Calculated properties

Calculations on Ti₆GaC (R3̄, rhombohedral) with DFT-r2SCAN yield a ρ of 4.927 g/cm^3, an average nearest-neighbor distance ⟨d_NN⟩ of 2.172 angstrom, a lattice parameter a of 7.808 angstrom, a unit-cell parameter c of 7.066 angstrom and a mean distance between the carbon site and the 6 closest atoms of 2.075 angstrom. With DFT-r2SCAN, we obtain for Li3PTe4 (I-42m) a ρ of 3.917 g/cm^3, an average nearest-neighbor distance ⟨d_NN⟩ of 2.591 angstrom, a lattice parameter a of 6.525 angstrom and a mean distance between the tellurium site and the 4 closest atoms of 2.708 angstrom. With DFT-r2SCAN, we obtain for L12 Pt3Ti (Pm-3m) a ρ of 17.44 g/cm^3, an average nearest-neighbor distance ⟨d_NN⟩ of 2.772 angstrom, a lattice parameter a of 3.921 angstrom and a mean distance between the titanium site and the 12 closest atoms of 2.772 angstrom. In experiments on Pt3Ti (Pm-3m), a = 3.898 Å (L1_2, 298 K). Calculations on ZrSi3C4 (P-4m2) with DFT-r2SCAN yield a ρ of 3.949 g/cm^3, an average nearest-neighbor distance ⟨d_NN⟩ of 1.938 angstrom, a lattice parameter a of 3.192 angstrom, a unit-cell parameter c of 9.225 angstrom and a mean distance between the zirconium site and the 4 closest atoms of 2.147 angstrom. With DFT-PBEsol, we obtain for LaAgZnAl₂ (Imm2, orthorhombic) a ρ of 6.025 g/cm^3, an average nearest-neighbor distance ⟨d_NN⟩ of 2.683 angstrom, a lattice parameter a of 4.296 angstrom, a unit-cell parameter b of 4.329 angstrom, a unit-cell parameter c of 10.85 angstrom and a mean distance between the lanthanum site and the 16 closest atoms of 3.378 angstrom. With DFT-r2SCAN, we obtain for TiRuAl₄ (Cmmm, orthorhombic) a ρ of 3.887 g/cm^3, an average nearest-neighbor distance ⟨d_NN⟩ of 2.612 angstrom, a lattice parameter a of 5.453 angstrom, a unit-cell parameter b of 9.037 angstrom, a unit-cell parameter c of 4.453 angstrom and a mean distance between the ruthenium site and the 10 closest atoms of 2.635 angstrom. With DFT-HSE06, we obtain for BeCd₂Zn₃Te₆ (P3m1, trigonal) a ρ of 5.531 g/cm^3, an average nearest-neighbor distance ⟨d_NN⟩ of 2.644 angstrom, a lattice parameter a of 4.374 angstrom, a unit-cell parameter c of 21.67 angstrom and a mean distance between the beryllium site and the 4 closest atoms of 2.572 angstrom. With DFT-r2SCAN, we obtain for SrScAgS₃ (Cmcm, orthorhombic) a ρ of 4.335 g/cm^3, an average nearest-neighbor distance ⟨d_NN⟩ of 2.573 angstrom, a lattice parameter a of 3.935 angstrom, a unit-cell parameter b of 13.13 angstrom, a unit-cell parameter c of 9.983 angstrom and a d_avg (S site to first-shell neighbours) of 2.658 angstrom. Calculations on CsYTe₂ (R3m, rhombohedral) with DFT-r2SCAN yield a ρ of 4.957 g/cm^3, an average nearest-neighbor distance ⟨d_NN⟩ of 3.289 angstrom, a lattice parameter a of 4.529 angstrom, a unit-cell parameter c of 26.99 angstrom and a mean distance between the yttrium site and the 6 closest atoms of 3.121 angstrom. With DFT-r2SCAN, we obtain for TiCo₄Ga (F4̄3m, cubic) (remark: doubtful) a ρ of 7.931 g/cm^3, an average nearest-neighbor distance ⟨d_NN⟩ of 2.488 angstrom, a lattice parameter a of 6.664 angstrom and a mean distance between the titanium site and the 16 closest atoms of 2.793 angstrom. Calculations on Ag₂Pd₂Ni (P2/m, monoclinic) with DFT-PBEsol yield a ρ of 11.09 g/cm^3, an average nearest-neighbor distance ⟨d_NN⟩ of 2.652 angstrom, a lattice parameter a of 4.792 angstrom, a unit-cell parameter b of 2.746 angstrom, a unit-cell parameter c of 11.22 angstrom and a ∠(a, c) of the conventional cell of 98.57 °. With DFT-r2SCAN, we obtain for PdAl4Si (P4/mmm) a ρ of 3.859 g/cm^3, an average nearest-neighbor distance ⟨d_NN⟩ of 2.546 angstrom, a lattice parameter a of 4.231 angstrom, a unit-cell parameter c of 5.826 angstrom and a mean distance between the palladium site and the 8 closest atoms of 2.535 angstrom. Calculations on MoSi5Sn6 (P3m1) with DFT-r2SCAN yield a ρ of 4.715 g/cm^3, an average nearest-neighbor distance ⟨d_NN⟩ of 2.613 angstrom, a unit-cell parameter c of 21.35 angstrom and a mean distance between the tin site and the 4 closest atoms of 2.627 angstrom. Calculations on tin disulfide (Fd3̄m, cubic) with DFT-r2SCAN yield a ρ of 4.274 g/cm^3, an average nearest-neighbor distance ⟨d_NN⟩ of 2.578 angstrom, a lattice parameter a of 10.44 angstrom and a mean distance between the tin site and the 6 closest atoms of 2.578 angstrom. In the lab, SnS2 (berndtite, P-3m1) shows a density of 4.5 g/cm³ (synthetic). With DFT-r2SCAN, we obtain for AuInAg₂ (P4mm, tetragonal) a ρ of 11.63 g/cm^3, an average nearest-neighbor distance ⟨d_NN⟩ of 2.867 angstrom, a lattice parameter a of 3.601 angstrom, a unit-cell parameter c of 5.810 angstrom and a d_avg (Ag site to first-shell neighbours) of 3.057 angstrom. With DFT-HSE06, we obtain for In₃YSb₂S₆ (Cm, monoclinic) a ρ of 4.423 g/cm^3, an average nearest-neighbor distance ⟨d_NN⟩ of 2.715 angstrom, a lattice parameter a of 6.831 angstrom, a unit-cell parameter b of 11.84 angstrom, a unit-cell parameter c of 8.388 angstrom and a ∠(a, c) of the conventional cell of 105.7 °. With DFT-PBEsol, we obtain for IrAsO₄ (I4₁md, tetragonal) a ρ of 8.831 g/cm^3, an average nearest-neighbor distance ⟨d_NN⟩ of 1.920 angstrom, a lattice parameter a of 6.397 angstrom, a unit-cell parameter c of 6.087 angstrom and a mean distance between the iridium site and the 6 closest atoms of 1.993 angstrom. Calculations on W₂CrFe (Fm3̄m, cubic) with DFT-r2SCAN yield a ρ of 14.46 g/cm^3, an average nearest-neighbor distance ⟨d_NN⟩ of 2.608 angstrom, a lattice parameter a of 6.022 angstrom and a mean distance between the tungsten site and the 8 closest atoms of 2.608 angstrom. With DFT-r2SCAN, we obtain for LaMg₃ (P6₃/mmc, hexagonal) a ρ of 3.186 g/cm^3, an average nearest-neighbor distance ⟨d_NN⟩ of 3.279 angstrom, a lattice parameter a of 6.966 angstrom, a unit-cell parameter c of 5.255 angstrom and a mean distance between the magnesium site and the 6 closest atoms of 3.270 angstrom. Calculations on Ba₃PtAu₂P₃ (R32, rhombohedral) with DFT-r2SCAN yield a ρ of 7.976 g/cm^3, an average nearest-neighbor distance ⟨d_NN⟩ of 2.761 angstrom, a lattice parameter a of 7.478 angstrom, a unit-cell parameter c of 14.11 angstrom and a mean distance between the phosphorus site and the 3 closest atoms of 2.493 angstrom. Calculations on Ag₂ZnSnSe₃S (Cm, monoclinic) with DFT-r2SCAN yield a ρ of 5.465 g/cm^3, an average nearest-neighbor distance ⟨d_NN⟩ of 2.453 angstrom, a lattice parameter a of 7.999 angstrom, a unit-cell parameter b of 8.117 angstrom, a unit-cell parameter c of 7.427 angstrom and a ∠(a, c) of the conventional cell of 122.6 °. With DFT-r2SCAN, we obtain for NaBiF4 (I41/amd) a ρ of 6.003 g/cm^3, an average nearest-neighbor distance ⟨d_NN⟩ of 2.380 angstrom, a lattice parameter a of 5.546 angstrom, a unit-cell parameter c of 11.08 angstrom and a mean distance between the sodium site and the 8 closest atoms of 2.433 angstrom. With r2SCAN+rVV10, we obtain for Ge2In2STe4 (P-3m1) a ρ of 6.115 g/cm^3, an average nearest-neighbor distance ⟨d_NN⟩ of 2.843 angstrom, a lattice parameter a of 4.163 angstrom, a unit-cell parameter c of 16.60 angstrom and a mean distance between the germanium site and the 6 closest atoms of 2.859 angstrom. With DFT-HSE06, we obtain for Sr2HgAs2 (Cmc21) a ρ of 6.034 g/cm^3, an average nearest-neighbor distance ⟨d_NN⟩ of 2.888 angstrom, a lattice parameter a of 4.462 angstrom, a unit-cell parameter b of 16.95 angstrom, a unit-cell parameter c of 7.649 angstrom and a mean Hg–neighbor distance (4 nearest neighbors) of 2.791 angstrom. Calculations on Au3Zn (Cmmm) with DFT-r2SCAN yield a ρ of 16.20 g/cm^3, an average nearest-neighbor distance ⟨d_NN⟩ of 2.823 angstrom, a lattice parameter a of 5.645 angstrom, a unit-cell parameter b of 7.570 angstrom, a unit-cell parameter c of 3.148 angstrom and a mean distance between the zinc site and the 12 closest atoms of 2.887 angstrom. Calculations on MoB (I41/amd) with DFT-r2SCAN yield a ρ of 8.613 g/cm^3, an average nearest-neighbor distance ⟨d_NN⟩ of 2.089 angstrom, a lattice parameter a of 3.115 angstrom, a unit-cell parameter c of 16.97 angstrom and a mean distance between the molybdenum site and the 7 closest atoms of 2.346 angstrom. Measurements on it find a density of 8.77 g/cm³ (α, tetragonal) and a = 3.11, c = 16.95 Å (tetragonal). With DFT-r2SCAN, we obtain for CaAs₂O₆ (P3̄1m, trigonal) a ρ of 4.590 g/cm^3, an average nearest-neighbor distance ⟨d_NN⟩ of 1.895 angstrom, a lattice parameter a of 4.841 angstrom, a unit-cell parameter c of 5.097 angstrom and a mean As–neighbor distance (6 nearest neighbors) of 1.835 angstrom. In experiments on it, a = 4.826, c = 5.082 Å (powder X-ray diffraction). Calculations on MgHfCoGa (F4̄3m, cubic) with DFT-r2SCAN (remark: doubtful: a missing or small moment may come from starting with too little spin, or none) yield a ρ of 8.772 g/cm^3, an average nearest-neighbor distance ⟨d_NN⟩ of 2.731 angstrom, a lattice parameter a of 6.308 angstrom and a mean distance between the cobalt site and the 8 closest atoms of 2.731 angstrom. With DFT-HSE06, we obtain for ordered Cd₀.₂₅Hg₀.₂₅Zn₀.₅S (I4̄, tetragonal) a ρ of 5.249 g/cm^3, an average nearest-neighbor distance ⟨d_NN⟩ of 2.404 angstrom, a lattice parameter a of 5.683 angstrom, a unit-cell parameter c of 11.21 angstrom and a mean distance between the sulfur site and the 4 closest atoms of 2.453 angstrom. Calculations on yttrium(III) selenide (C2/c, monoclinic) with DFT-r2SCAN yield a ρ of 4.759 g/cm^3, an average nearest-neighbor distance ⟨d_NN⟩ of 2.828 angstrom, a lattice parameter a of 7.192 angstrom, a unit-cell parameter b of 12.13 angstrom, a unit-cell parameter c of 7.050 angstrom and a ∠(a, c) of the conventional cell of 109.7 °. As measured, Y2Se3 (Fddd) has a density of 5.13 g/cm³. With r2SCAN+rVV10, we obtain for 2H-vanadium ditelluride a ρ of 6.472 g/cm^3, an average nearest-neighbor distance ⟨d_NN⟩ of 2.709 angstrom, a lattice parameter a of 3.608 angstrom, a unit-cell parameter c of 13.93 angstrom and a mean distance between the vanadium site and the 6 closest atoms of 2.709 angstrom. Calculations on Zr₂MgAl (Cmmm, orthorhombic) with DFT-PBEsol yield a ρ of 4.869 g/cm^3, an average nearest-neighbor distance ⟨d_NN⟩ of 3.034 angstrom, a lattice parameter a of 6.171 angstrom, a unit-cell parameter b of 8.497 angstrom, a unit-cell parameter c of 3.040 angstrom and a mean distance between the magnesium site and the 12 closest atoms of 3.043 angstrom.